Computed values

compound & space group & case & functional & remark & result & measured \\
\hline
intermetallic LaCoSn$_6$ & No. 123 & - & DFT (PBEsol) & - & V/N 25.6 A^3/atom & - \\
CmPt$_2$ & No. 227 & at 3 GPa & DFT (PBEsol) & - & magnetic moment 2.31 μ_B/atom & - \\
BiCu$_2$YO$_2$Se$_2$ & No. 35 & - & r2SCAN meta-GGA & - & longest Y bond length in the first coordination shell 2.279 Å & - \\
intermetallic CdTi$_2$Mo & No. 123 & - & r2SCAN meta-GGA & - & ρ 7.302 g/cc; mean nearest-neighbour (NN) spacing 2.764 Å; a-axis length 3.250 Å; unit-cell parameter c 6.549 Å; ⟨d⟩ from the Ti site to its 9 NNs 2.829 Å & - \\
AgZrP$_2$ (silver zirconium phosphide) & No. 129 & - & r2SCAN meta-GGA & - & ρ 6.367 g/cc; mean nearest-neighbour (NN) spacing 2.673 Å; a-axis length 3.712 Å; unit-cell parameter c 9.881 Å; ⟨d⟩ from the Ag site to its 8 NNs 2.676 Å & - \\
intermetallic Zr$_4$Cu$_3$ & No. 139 & - & r2SCAN meta-GGA & - & E$_f$ -0.13 eV/atom & - \\
YTaO$_4$ (yttrium tantalum oxide) & No. 115 & at 5 GPa & r2SCAN meta-GGA & - & calculated energy gap 2.81 eV & YTaO4 (phase not stated): optical gap = 5.1 eV (undoped, absorption and luminescence spectra) \\
Ti$_2$MnCoSb$_2$ (titanium manganese cobalt antimonide) & No. 160 & - & SevenNet-0 (machine-learned potential) & - & C44 41.04 GPa; Poisson's ratio (Voigt–Reuss–Hill average) 0.356; longitudinal wave speed c$_L$ in a polycrystal 4.761 km s⁻¹; transverse sound velocity v$_t$ of the polycrystalline aggregate 2.248 km s⁻¹; θ$_D$ from elastic constants 293.3 K & - \\
Fe$_6$Ga$_2$N (iron gallium nitride) & No. 123 & - & PBEsol+SOC & - & magnetic moment 1.01 μ_B/atom & - \\
C$_{28}$H$_{18}$N$_2$O$_2$ & No. 14 & at 4.5 GPa & rVV10 & doubtful: the gap is so narrow that the bands may be crossed or inverted & calculated smallest direct gap 0.027 eV & C28H18N2O2 (P21/c): optical gap = 1.7 eV (film, UV-vis absorption edge) \\
VNi$_3$Se$_4$ (vanadium nickel selenide) & No. 111 & - & DFT (PBEsol) & - & V/N 18.3 A^3/atom & - \\
tialite (TiAl$_2$O$_5$) & - & +2.4% biaxial strain in the (001) plane & SevenNet-0 (machine-learned potential) & - & energy difference ΔE with respect to the unstrained lattice 12.59 meV atom⁻¹; half-trace of the in-plane stress tensor (compression negative) 7.776 GPa & - \\
intermetallic Mg$_5$Zr$_3$ & No. 139 & - & MACE-MPA-0 (machine-learned potential) & - & V/N 22.4 A^3/atom & - \\
Au$_3$Cu$_4$Si (gold copper silicide) & No. 123 & at 3 GPa & r2SCAN meta-GGA & - & a-axis length 2.785 Å; unit-cell parameter c 14.24 Å; ρ 13.12 g/cc; mean nearest-neighbour (NN) spacing 2.615 Å; shortest bond length from Cu to its first coordination sphere 2.492 Å; longest Cu bond length in the first coordination shell 3.053 Å & - \\
MoMnCrO$_6$ (molybdenum manganese chromium oxide) & No. 149 & - & MACE-MPA-0 (machine-learned potential) & not the ground state & C11 -3.51 GPa; C12 428.8 GPa; C13 150.5 GPa; C33 290.0 GPa; C44 -241.9 GPa & - \\
UCo$_2$Ge$_2$ (uranium cobalt germanide) & No. 139 & - & rVV10 & - & E$_f$ -0.31 eV/atom & - \\